Within LAK, kagome-staircase Ni3V2O8 is found to have an enthalpy of formation of -2.1 eV/atom.

CaTaO2N [Pmc21] was studied in HSE06, where its V/N equals 12 Å^3/atom.

Within RPA, NaCl-type AgF (structure relaxed at the r²SCAN level) is found to have an atomization energy per atom of 2.76 eV/atom. When AgF (Fm-3m) is measured, the cohesive energy is 135.5 kcal/mol (NaCl type).

Within AM05, Pb3Bi(PO4)3 [Cc] is found to have a lattice constant a of 10.481 Å, a cell length b of 14.799 Å, a length of lattice vector c of 9.062 Å and a unit-cell angle β of 125.27 °.

Within BLYP, Reuss's bound, as under hydrostatic pressure, CeRu2Si2 [I4/mmm] is found to have a bulk elastic modulus of 101 GPa.

cubic Laves phase ZrMo2 was studied in BLYP, where its bulk elastic modulus equals 174 GPa. Experimentally, it has a bulk modulus of 200.4 GPa (C15 Laves, polycrystal, sample with 5% Mo, corrected for porosity, ultrasonic pulse-echo).

Within PBE, YbFe2O4 [R-3m, No. 166] is found to have a V/N of 12 Å^3/atom. Measurements on YbFe2O4 (R-3m) find a volume of 12.33 Å³/atom (diffraction).

Within revTPSS, W5B21 [P63/m] (remark: in the model cell's axes, which needn't be the real crystal's) is found to have a second-order elastic constant C11 of 635 GPa, a second-order elastic constant C12 of 114 GPa, a second-order elastic constant C13 of 154 GPa, a second-order elastic constant C33 of 558 GPa, a second-order elastic constant C44 of 274 GPa and a second-order elastic constant C66 of 260 GPa.

Within PBE, wolframite-type MgMoO4 [P2/c, No. 13] (remark: of the electrons alone, at long wavelengths) is found to have a real part of the refractive index of 2.18 and a n_max − n_min of 0.280. Measurements on MgMoO4 (C2/m) find a refractive index of 1.82 (powder, at 589 nm, least principal value, grain immersion in white light).

full-Heusler Ni2HfSn was studied in vdW-DF2, where its V/N equals 17 Å^3/atom. As measured, it has a volume of 15.19 Å³/atom (diffraction).

CsLu7S11 [Cmce, No. 64] (using the r2SCAN-rVV10 relaxed structure) was studied in B3LYP, where its computed energy band gap equals 3.2 eV.

wurtzite AlN [P63mc] was studied in BLYP (remark: the highest polar mode's), where its Γ-point TO mode frequency equals 635 cm⁻¹. In experiments on AlN (P63mc), the zone-centre TO phonon is 671.6 cm⁻¹ (wurtzite, 298 K, E1, Raman scattering).

Within HSE06, corrected for spin-orbit coupling, scheelite-type BaWO4 [I41/a] is found to have a computed lowest direct bandgap of 6.42 eV.

Within rev-vdW-DF2, L21 Ru2MnSi is found to have a V/N of 13 Å^3/atom.

Cs2W3O9(TeO3) [P6_3, No. 173] was studied in BLYP, where its second-order elastic constant C33 equals 34.3 GPa, its second-order elastic constant C44 equals 9.7 GPa and its second-order elastic constant C66 equals 33.1 GPa.

AlB2-type TaB2 [P6/mmm] was studied in revTPSS, where its enthalpy of formation equals -0.7 eV/atom. In the lab, it shows a formation enthalpy of -209.2 kJ/mol (hexagonal, 298 K).

KAg2SbS4 [I-42m, No. 121] was studied in revPBE+D3, where its lattice constant a equals 6.890 Å and its length of lattice vector c equals 8.048 Å. When it is measured, a = 6.886, c = 8.438 Å (crystal structure determination).

pyrope garnet Mg3Al2Si3O12 was studied in BEEF-vdW, where its bulk elastic modulus equals 160 GPa. Experiment gives it a bulk modulus of 177 GPa (298 K, adiabatic).

Within rVV10, Li2GeO3 [Cmc21] is found to have a lattice constant a of 9.640 Å, a cell length b of 5.488 Å and a length of lattice vector c of 4.933 Å. Experiment gives it a = 9.634, b = 5.481, c = 4.843 Å (diffraction, on the paper's own axes).

Li2SO4·H2O [P2_1, No. 4] was studied in r²SCANh, where its computed energy band gap equals 7.4 eV.

ilmenite NiTiO3 (structure from r2SCAN with a Hubbard U correction) was studied in G₀W₀@r²SCAN, where its computed lowest direct bandgap equals 3.72 eV.

β-HfB2O5 was studied in vdW-DF3-opt2, where its second-order elastic constant C33 equals 443 GPa, its second-order elastic constant C44 equals 152 GPa and its second-order elastic constant C66 equals 134 GPa.

Ir2S3 [Pbcn] was studied in revTPSS, where its lattice constant a equals 8.468 Å, its cell length b equals 6.016 Å and its length of lattice vector c equals 6.154 Å.

SrCrO4 [P2_1/c, No. 14] (structure relaxed at the r²SCAN level) was studied in r²SCAN0, where its computed energy band gap equals 5.3 eV. Experiment gives SrCrO4 (P21/c) a band gap of 2.44 eV (powder, UV-visible diffuse reflectance).

Cr3Si-type Mo3Si was studied in HSE06, where its bulk elastic modulus equals 282 GPa.

Within HSE06+D3, CsCl-type TlI [Pm-3m] is found to have a computed lowest direct bandgap of 2.48 eV. As measured, TlI (Cmcm) has a band gap of 2.8 eV.

Ba2GaSe4 [P21/c] was studied in optB86b-vdW, where its enthalpy of formation equals -1.5 eV/atom.

Within B3LYP, cochromite (CoCr2O4) is found to have a magnetic moment per atom of 0.4 μ_B/atom. When it is measured, the saturation moment per atom is 0.01143 μB (normal cubic spinel, single crystal, magnetometry).

pyrite-type RuSe2 was studied in OFR2, where its V/N equals 17 Å^3/atom. Experimentally, RuSe2 (Pa-3) has a volume of 17.41 Å³/atom (diffraction).

Within LAK, K2CuGa3Se6 [C2/c, No. 15] is found to have a V/N of 27 Å^3/atom. Experiment gives it a volume of 26.18 Å³/atom (293 K, diffraction).

Within PBEsol, KSbSe2 [P-1, No. 2] is found to have a V/N of 30 Å^3/atom. Experimentally, it has a volume of 30.48 Å³/atom (diffraction).

Within SCAN, Bi2Ge3O9 [P6_3/m, No. 176] is found to have an isotropic shear modulus of 34.2 GPa, an E_iso of 84.1 GPa, an isotropic Poisson's ratio of 0.229, a second-order elastic constant C11 of 111 GPa, a second-order elastic constant C12 of 21.5 GPa and a second-order elastic constant C13 of 32.5 GPa.